{"formula": "TiHfGe₂O₈", "sg": "Cmm2, orthorhombic", "xc": "GGA-PBEsol", "volume [Å³/atom]": 10.4}
{"formula": "Sr₄LiB₃N₆", "sg": "Im3̄m, cubic", "xc": "SOGGA11-X", "calculated band gap [eV]": 5.03}
{"formula": "AlGa₃P₃Sb", "sg": "Amm2, orthorhombic", "xc": "r2SCAN meta-GGA", "density [g/cm³]": 4.193, "mean distance to the nearest neighbour [Å]": 2.398, "lattice constant a [Å]": 3.975, "lattice constant b [Å]": 7.968, "lattice constant c [Å]": 11.27, "mean distance from the P site to its 4 nearest neighbours [Å]": 2.402}
{"formula": "PdPtSc₂", "sg": "P4/mmm, tetragonal", "xc": "GGA-PBEsol", "density of states within about 0.2 eV of the Fermi level [states/eV per atom]": 0.627, "mean Fermi velocity [10⁵ m/s]": 6.133, "shear modulus (Hill average) [GPa]": 36.94, "Young's modulus (Hill average) [GPa]": 101.7, "elastic constant C11 [GPa]": 172.1, "elastic constant C12 [GPa]": 117.6}
{"formula": "V₃HfCN₂", "sg": "Imm2, orthorhombic", "xc": "MACE-MPA-0 (machine-learned potential)", "formation energy [eV/atom]": -0.87}
{"formula": "In2GaP3", "sg": "I-4m2", "xc": "HSE06 hybrid DFT", "calculated smallest direct gap [eV]": 1.662}
{"formula": "HT-lithium cobaltate", "case": "+2.4% uniaxial strain along [1-100]", "xc": "GGA-PBEsol", "energy relative to the unstrained cell [meV/atom]": 4.427, "uniaxial stress, positive in tension [GPa]": 7.465}
{"formula": "ZrSc₂CdO", "sg": "P4/mmm, tetragonal", "case": "on the lattice of MgSc2ZrO", "xc": "r2SCAN meta-GGA", "phonon-limited resistivity at 300 K [μΩ cm]": 33.9}
{"formula": "GaZr₃", "sg": "Pm3̄n, cubic", "case": "on the lattice of Ti3Ga", "xc": "GGA-PBEsol", "density of states within about 0.2 eV of the Fermi level [states/eV per atom]": 0.958}
{"formula": "GaAl₃Zn₂O₈", "sg": "R3̄m, rhombohedral", "xc": "r2SCAN+D4", "formation energy [eV/atom]": -2.72}
{"formula": "B₅N₃PAs", "sg": "Imm2, orthorhombic", "case": "+4.5% biaxial strain in the (100) plane, other dimensions held", "xc": "GFN1-xTB (tight binding)", "energy relative to the unstrained cell [meV/atom]": 64.15, "mean in-plane stress, positive in tension [GPa]": 24.41}
{"formula": "Bi₄AgAu", "sg": "P4/mmm, tetragonal", "xc": "HSE06 hybrid DFT", "remark": "without LO-TO splitting", "highest zone-center phonon frequency [cm-1]": 100}
{"formula": "GaV₃O₆", "sg": "R3, rhombohedral", "xc": "HISS", "net magnetic moment [μB/atom]": 0.60}
{"formula": "cubic aluminium nitride", "sg": "F4̄3m, cubic", "case": "+0.75% uniaxial strain along [111]", "xc": "r2SCAN meta-GGA", "volume [Å³/atom]": 10.5, "lab value": "unstrained AlN (P63mc): volume 10.43 Å³/atom (diffraction)"}
{"formula": "SnNi₃CoY", "sg": "P2/m, monoclinic", "xc": "r2SCAN meta-GGA", "remark": "doubtful: a missing or small moment may come from starting with too little spin, or none", "formation energy [eV/atom]": -0.26}
{"formula": "AlNiPtCo₂Si", "sg": "I2₁2₁2₁, orthorhombic", "xc": "r2SCAN meta-GGA", "lowest optical phonon at the zone centre (negative if imaginary) [cm⁻¹]": 94.48}